First-principles data

ZrHfSSe₃, neutral vacancy on the zirconium sublattice in a sheet, 48-atom cell | HISS | theoretical maximum gap around the Fermi energy 1.911 eV | theoretical highest occupied to lowest unoccupied eigenvalue gap 1.911 eV
wurtzite GaP, selenium atom occupying a gallium lattice site, 1 in 24 | mBEEF | theoretical maximum gap around the Fermi energy 0.488 eV | theoretical highest occupied to lowest unoccupied eigenvalue gap 0.000 eV [expt.: GaP (wurtzite, P63mc): band gap 2.13 eV (nanostructure, 4 K)]
B₂PSb (space group R3m), neutral vacancy on the antimony sublattice (site 1 of 2), 32-atom cell | r2SCANh | theoretical maximum gap around the Fermi energy 0.640 eV | theoretical highest occupied to lowest unoccupied eigenvalue gap 0.640 eV | cell spin magnetic moment 1 μB | maximum local spin moment 0.368 μB
InYSe₃ (space group R-3), neutral vacancy on the indium sublattice, 30-atom cell | B1WC | theoretical maximum gap around the Fermi energy 1.159 eV | theoretical highest occupied to lowest unoccupied eigenvalue gap 0.000 eV | cell spin magnetic moment 3 μB | maximum local spin moment 0.289 μB